InSc<sub>2</sub>Se in #166, -3% [11-20] uniaxial strain
functional: r2SCAN
a: 3.684 Å
c-axis lattice parameter: 23.12 Å
ρ: 5.302 g/cm3
avg. NN distance r<sub>NN</sub>: 2.769 Å
shortest bond length from In to its first coordination sphere: 3.032 Å
distance from In to its farthest first-shell neighbor: 3.038 Å

Al<sub>5</sub>Co<sub>4</sub>Nb in #123
functional: PBEsol
atomic volume: 12 A^3/atom

Ga<sub>6</sub>NP<sub>5</sub> in #156, (0001) in-plane biaxial strain of -0.5%
functional: PET-OMat-S (machine-learned potential)
atomic volume: 19 A^3/atom

copper zinc silicon sulfide (Cu<sub>2</sub>ZnSiS<sub>4</sub>) in #7, (001) in-plane biaxial strain of -4.5%
functional: MACE-MPA-0 (machine-learned potential)
atomic volume: 18 A^3/atom
measured: unstrained Cu2ZnSiS4 (Pmn21): volume = 18.26 Å³/atom (296 K, diffraction)

Rh<sub>3</sub>Mn<sub>2</sub>P in #164
functional: PET-OMat-S (machine-learned potential)
atomic volume: 14 A^3/atom

IrCr<sub>3</sub>N in #221
functional: r2SCAN
remark: doubtful
atomic volume: 12 A^3/atom

BiAcK<sub>2</sub>Te<sub>4</sub> in #10
functional: HSE06
calculated VBM–CBM gap: 2.0 eV

Ga<sub>3</sub>ZnIr<sub>4</sub> in #123
functional: PBEsol
optical reflectance for 589 nm light: 49.14 %
refractive index n (λ = 589 nm): 3.104
extinction coefficient at 589 nm: 2.751
refractive index n (λ = 193 nm): 2.736
extinction coefficient at 193 nm: 1.784